First-principles data

* AgCuHgGeS4 in I-4, no. 82: r²SCAN+rVV10 K0 73 GPa
* SrNiSn3 in I4mm, no. 107: GGA-PBEsol K0 66 GPa
* Sc4As3Se in Cmmm: r²SCAN K0 91 GPa
* Ca2CoNi2As3 in Immm, no. 71: r²SCAN K0 90 GPa
* MgGa5O8 in F-43m, no. 216: r²SCAN K0 182 GPa
* Pd4PbSb3 in Imm2, no. 44: r²SCAN K0 108 GPa
* Sr2Au3Hg in Cm, no. 8: r²SCAN+rVV10 K0 62 GPa
* Mn3FeAl4 in I4/mmm, no. 139: r²SCAN K0 104 GPa
* CsHgBr2Cl in P4/mmm, no. 123: r²SCAN K0 30 GPa
* GdFe2Ge2 in I4/mmm, no. 139: r²SCAN K0 112 GPa
* neodymium antimonide in Fm-3m, no. 225: r²SCAN+rVV10 K0 62 GPa
* RhGeTe4 in C2/m, no. 12: r²SCAN+D4 K0 54 GPa
* Mg3Zr3N in Fd-3m: r²SCAN+rVV10 K0 98 GPa
* Sc2TiRh5B2 in P4/mbm: r²SCAN K0 214 GPa
* PbTiTeO6 in P312: r²SCAN K0 105 GPa
* MgZnTeSe in R3m: r²SCAN K0 49 GPa
* Pd5TlAs in P4/mmm: r²SCAN K0 152 GPa
* HgSn3SbAs in P21/m, no. 11: r²SCAN+rVV10 K0 54 GPa
* ordered In0.75Al0.25P in P-43m, no. 215: r²SCAN K0 74 GPa
* Ca23ZnSn4O32 in Cmmm: GGA-PBEsol K0 107 GPa
* Ag3Sn2Ge3P6 in I-43m, no. 217: r²SCAN K0 70 GPa
* Sr3PbF8 in I4/mmm, no. 139: r²SCAN+rVV10 K0 78 GPa
* Ti2Ga3 in P4/m, no. 83: r²SCAN K0 119 GPa
* strontium aluminosilicate in P-3c1, no. 165: r²SCAN K0 96 GPa; vs expt.: SrAl2Si2O8 (monoclinic feldspar, C2/c): bulk modulus 84 GPa (single crystal, single-crystal XRD in diamond-anvil cell)